Calculated properties

## Co$_3$U$_2$Si [P6$_3$/mmc], +1.2% (0001) biaxial strain
r2SCAN results
net magnetic moment μ: 0.4 μB/atom

## rock-salt ScSe [Fm-3m]
HSE06 results
calculated band gap: 0.0 eV

## C2H6Zn [P21/c], at 4 GPa
HSE06+D3 results
calculated band gap: 5.2 eV

## Cu$_4$AgIr$_3$ [Pmm2]
HSE06 results
remark: doubtful: it includes the strain energy of another functional's geometry
formation energy: 0.2 eV atom⁻¹

## W$_2$NiLa$_2$Sr$_2$O$_{12}$ [R$\bar{3}$m]
TASK results
net magnetic moment μ: 0.1 μB/atom
expt.: W2NiLa2Sr2O12 (R-3): saturation moment per atom 0.1016 μB (powder, 2 K, SQUID saturation magnetization)

## HgCs [P$\bar{1}$]
PBEsol results
N(E) within ~0.2 eV of E$_F$: 0.707 states/eV per atom
isotropic shear modulus μ (Hill approximation): 3.07 GPa
aggregate Young's modulus Y (VRH): 8.07 GPa
polycrystalline Poisson's ratio ν (Hill average): 0.314
longitudinal sound velocity v$_l$ (polycrystalline): 1.368 km/s
polycrystalline transverse sound velocity: 0.713 km/s

## EuMgSb [I4/mmm]
WC results
N(E) within ~0.2 eV of E$_F$: 1.620 states/eV per atom
spin polarization near the Fermi level: 86.28 %
largest atomic spin magnetic moment: 6.743 Bohr magnetons

## Zr3AlN [Cmcm], +3% uniaxial strain along [001], other dimensions held
HSE06 results
calculated band gap: 0.0 eV

## MoTiN$_2$ [P6$_3$/mmc], +1.5% shear deformation between [1$\bar{1}$00] and [0001]
PBEsol results
N(E) within ~0.2 eV of E$_F$: 0.409 states/eV per atom
elastic strain energy: 1.593 meV per atom
tangential stress: 3.530 GPa

## UAuSb2 [P4/nmm], +3% biaxial strain in the (001) plane
r2SCAN+SOC results
calculated band gap: 0.0 eV

## Mn$_2$NiFeO$_6$ [R3]
r2SCAN results
remark: not the ground state
N(E) within ~0.2 eV of E$_F$: 0.231 states/eV per atom
spin polarization near the Fermi level: -92.74 %
largest atomic spin magnetic moment: 3.818 Bohr magnetons

## C6H3Cl2NO2 [P21/m], at 2 GPa
r2SCAN+D3(BJ) results
lattice parameter a: 3.593 angstrom
b lattice parameter: 13.22 angstrom
cell parameter along the c axis: 6.607 angstrom
volumetric mass density: 2.046 g/cm³
mean nearest-neighbour distance: 1.267 angstrom
minimum distance from O to its nearest neighbors: 1.226 angstrom
expt.: C6H3Cl2NO2 (P21/m): a = 3.812, b = 13.645, c = 6.898 Å (single crystal, 100 K, single-crystal X-ray diffraction, on the paper's own axes)

## NiCo$_3$Zr$_2$ [R$\bar{3}$m], (10$\bar{1}$0) biaxial strain, ε$_∥$ = +1.5%, ε$_⊥$ = 0
r2SCAN results
mean nearest-neighbour distance: 2.577 angstrom
minimum distance from Zr to its nearest neighbors: 2.849 angstrom
distance from Zr to its farthest first-shell neighbor: 3.011 angstrom

## Sr4SbAsBr2 [I-4m2]
r2SCAN results
isotropic shear modulus μ (Hill approximation): 18.36 GPa
aggregate Young's modulus Y (VRH): 45.19 GPa
elastic modulus C$_{11}$: 78.50 GPa
elastic modulus C$_{12}$: 15.69 GPa
elastic modulus C$_{13}$: 12.46 GPa

## InZr$_4$Sc [Cmmm]
PBEsol results
Debye temperature from elastic wave velocities: 264.5 K

## BiGaKH [P3m1]
HSE06 results
V/N: 26 Å³/atom